crystal; symmetry; case; observed; theory; remark; result
ordered Ge₀.₂Si₀.₈C; I-4; -; -; GFN1-xTB (tight binding); doubtful; me* 0.41 m_0
LiSbS₂; C2/c; -; -; r²SCAN+D3(BJ); -; cell volume per atom 20.5 A^3/atom
InScO₃; R3c; -3% biaxial strain in the (0001) plane; -; PET-OMAD-S (machine-learned potential); without LO-TO splitting; top zone-centre optical mode 651 cm⁻¹
BaAg2Se2; P-3m1; -; -; PBE; -; heat of formation -0.88 eV/atom
Ag₂Mg; Cmcm; -; -; r2SCAN; doubtful: it includes the strain energy of another functional's geometry; heat of formation -0.15 eV/atom
ordered Cd₀.₂₅Hg₀.₂₅Zn₀.₅S; P3m1; -3% biaxial strain in the (0001) plane; -; GW (G₀W₀@PBE); -; calculated energy gap 1.12 eV
Ni₂OSBr₂; Pmm2; at 1.5 GPa; -; rev-vdW-DF2; -; cell volume per atom 17.7 A^3/atom
ordered Sn₀.₂₅Ge₀.₂₅Si₀.₅O₂; Immm; at 3 GPa; -; PBEsol; -; "maximum first-shell O–neighbour separation r_max 1.997 Å; relative volume change -1.187 %"
cristobalite-type boron arsenate; -; -3% biaxial strain in the (001) plane; unstrained BAsO4 (I-4): volume = 11.26 Å³/atom (diffraction); optB86b-vdW; -; cell volume per atom 11.1 A^3/atom
high-temperature clinoenstatite (MgSiO3); C2/c; -; MgSiO3 (pyroxene): density = 3.21 g/cm³ (298 K, magnesium end-member); PBE; -; "unit cell dimension a 10.19 Å; unit-cell edge length b 8.854 Å; unit-cell parameter c 5.374 Å; crystal density 2.982 g cm⁻³; average nearest-neighbor distance 1.711 Å; lattice angle β of the conventional cell 112.7 deg"
LaTaO4; Cmc21; +1% biaxial strain in the (001) plane; -; PBE; -; me* 1.10 m_0
ordered Sc₀.₅Al₁.₅BN₃; P1; -; -; PET-MAD-S 1.6+D3(BJ) (machine-learned potential); -; heat of formation -1.45 eV/atom